SnSiC4P8 [P-43m] was studied in DFT (r2SCAN), where its density ρ equals 0.880 g cm⁻³, its mean NN distance equals 1.729 Å, its lattice parameter along the a axis equals 9.418 Å and its average P-site bond length (first coordination sphere) equals 1.609 Å.
Within DFT (r2SCAN), CeN [Fm-3m] is found to have a lattice parameter along the a axis of 5.036 Å, a density ρ of 8.016 g cm⁻³, a mean NN distance of 2.518 Å, a min. N–1NN distance of 2.518 Å and a longest N bond length in the first coordination shell of 2.518 Å. In the lab, it shows a = 5.02 Å (NaCl type) and a density of 8.09 g/cm³ (cubic, theoretical).
W3Pt [Pm-3n] (+1% biaxial strain in the (001) plane) was studied in DFT (PBEsol), where its density of states within about 0.2 eV of the Fermi energy equals 0.913 states/eV per atom, its strain energy equals 6.479 meV atom⁻¹ and its mean in-plane stress (negative in compression) equals 6.607 GPa.
H8Mn3P2O12 [P2_1/c] was studied in DFT (r2SCAN) (remark: not the ground state), where its enthalpy of formation equals -1.72 eV atom⁻¹.
CdMg3Te4 [Pmm2] was studied in DFT (PBEsol), where its refractive index at 193 nm equals 1.337, its imaginary part of the refractive index at 193 nm equals 2.365 and its directionally averaged long-wavelength refractive index equals 2.495.
Within LAK, gamma′-Pt3Al (-1% (111) biaxial strain) is found to have a volume of 15.0 Å³/atom.
Within MACE-MPA-0 (machine-learned potential), Cd5BeS5Te [P3m1] is found to have a C44 of 12.12 GPa and a Poisson's ratio (Hill) of 0.396.
TiB [Pnma] (+3% uniaxial strain parallel to [100]) was studied in BEEF-vdW, where its volume equals 10.8 Å³/atom. Experiment gives unstrained TiB (Pnma) a volume of 10.67 Å³/atom (diffraction).
Within PBEsol+DMFT, TiCl2 [Fmm2] (-0.5% (010) biaxial strain) is found to have a largest paramagnetic-state d-shell local moment at long times of 0.000 μ_B and a max. d-shell μ_inst of 1.545 μ_B.
coesite (SiO2) [C2/c] (-1% (100) biaxial strain) was studied in DFT (r2SCAN), where its lattice parameter along the a axis equals 7.165 Å, its unit-cell parameter b equals 12.28 Å, its c equals 7.065 Å, its density ρ equals 2.943 g cm⁻³, its mean NN distance equals 1.607 Å and its min. Si–1NN distance equals 1.592 Å. Measurements on SiO2 (coesite, C2/c) find a = 7.143, c = 12.36 Å (296 K, monoclinic setting with gamma = 120 deg, X-ray diffraction, on the paper's own axes). Measurements on unstrained SiO2 (low moganite, C2/c) find a density of 2.62 g/cm³ (298 K, crystallographic).
Ni2SiO4 [Fd-3m] (-1% uniaxial strain along [111]) was studied in DFT (PBEsol) (remark: doubtful: two programs disagree under PBEsol), where its calculated band gap E_g equals 0.76 eV.
Bi2TaAsO8 [P2/c] was studied in SevenNet-l3i5+D3(BJ) (machine-learned potential), where its volume equals 15.1 Å³/atom.
Lu4FeMg3 [P4/mmm] was studied in PET-OMat-S (machine-learned potential), where its frequency of the lowest Γ-point optical mode (negative values denote imaginary frequencies) equals 39.04 cm⁻¹.
In4GaN5 [I-4] (-1.2% (001) biaxial strain) was studied in DFT-LDA, where its calculated band gap E_g equals 0.00 eV. When Ga0.2In0.8N (alloy, P63mc) is measured, the band gap is 0.98 eV (film, 10 K, photoluminescence).
Within rev-vdW-DF2, BaAs2O4 [R-3m] is found to have a calculated band gap E_g of 2.29 eV.
Within HSEsol, chalcopyrite-type CuPN2 is found to have a calculated band gap E_g of 3.30 eV.
Within optB88-vdW, Nb8Au [I4/mmm] is found to have a calculated band gap E_g of 0.00 eV.
Within PBEsol+DMFT, ScFe2Ga4 [I4/mmm] (at 4 GPa) is found to have a calculated band gap E_g of 0.00 eV.
Within DFT (PBEsol), AgZn5 [P-62m] is found to have a compression modulus of 103 GPa.
W2MnPd9 [P4/mmm] was studied in hybrid DFT (HSE06), where its volume equals 15.0 Å³/atom.
VIr3 [Pm-3m] (external pressure of 2 GPa) was studied in PET-OMAD-S (machine-learned potential), where its volume equals 13.6 Å³/atom. Experiment gives VIr3 (Pm-3m) at ambient pressure a volume of 13.85 Å³/atom (diffraction).
Within DFT (r2SCAN), TaIrGe [P-42m] is found to have a C33 of 282.1 GPa, a C44 of 82.15 GPa, a Poisson's ratio (Hill) of 0.326, an isotropic aggregate V_P of 4.739 km s⁻¹, a shear sound speed (polycrystalline) of 2.408 km s⁻¹ and a Θ_D (elastic) of 305.1 K.
C18H12CuS12 [P-1] (-0.75% (010) biaxial strain) was studied in r²SCAN+rVV10, where its density of states within about 0.4 eV of the Fermi energy equals 0.135 states/eV per atom, its strain energy equals 0.181 meV atom⁻¹ and its mean in-plane stress (negative in compression) equals -0.299 GPa.
TaRu4Al3 [P4/mmm] was studied in DFT (PBEsol), where its enthalpy of formation equals -0.69 eV atom⁻¹.